Computed values

PbAl2O4 in Cm, #8 by DFT (PBE) => density ρ 4.96 g/cm3, energy relative to competing phases 36 meV atom⁻¹, atomisation energy per atom 5.62 eV/atom [measured: PbAl2O4 (P21): density = 5640 kg/m³]
Hg2TeS in P3221 by r2SCAN+rVV10 => magnetic moment 0.00 μB per atom
P4S3Cl2 in P2_1/m, #11 by r2SCAN+D4 => magnetic moment 0.00 μB per atom
PbSb2O6-type CaSb2O6 in P-31m by hybrid DFT (HSE06) => atomic volume 13.4 Å³ per atom [measured: volume = 13.27 Å³/atom (294 K, diffraction)]
W2Ni3Os3 in Pmn2_1, #31 by DFT (PBE) => ΔEf -0.07 eV/atom
Sr(OH)F·H2O in Cm by r2SCAN+rVV10 => magnetic moment 0.00 μB per atom
KCuTe in P6_3/mmc, #194 by hybrid DFT (HSE06) => magnetic moment 0.00 μB per atom
KSiBO4 in P31c, #159 by hybrid DFT (HSE06) => atomic volume 11.7 Å³ per atom
SbTeI in P-4m2 by r2SCAN+D4 => theoretical electronic band gap 0.00 eV [measured: SbTeI (phase not stated): optical gap = 1.25 eV (along c, E parallel to c)]
Th6AlGe2 in I4/mcm, #140 by DFT (r2SCAN) => atomic volume 28.2 Å³ per atom
BaHg2Sn2 in C2/m by DFT (r2SCAN) => magnetic moment 0.00 μB per atom
MgHgO2 in R-3m, #166 by G0W0@r2SCAN (with r2SCAN's spin-orbit coupling added) => theoretical smallest direct gap from G0W0 with spin-orbit coupling 3.98 eV, lowest direct bandgap relative to the fundamental bandgap (one-shot GW with spin-orbit interaction) 0.54 eV
EuSi2 in I4_1/amd, #141 by DFT (r2SCAN) => atomic volume 20.7 Å³ per atom [measured: EuSi2 (P6/mmm): volume = 21.24 Å³/atom (diffraction)]
RbAgMgI4 in I222, #23 by r2SCAN+rVV10 => theoretical electronic band gap 3.62 eV
MnPO3F in P-3m1, #164 by r2SCAN+rVV10 => density ρ 3.49 g/cm3, atomisation energy per atom 5.21 eV/atom
LaRhBiSb in P4/nmm, #129 by DFT (r2SCAN) => ΔEf -0.89 eV/atom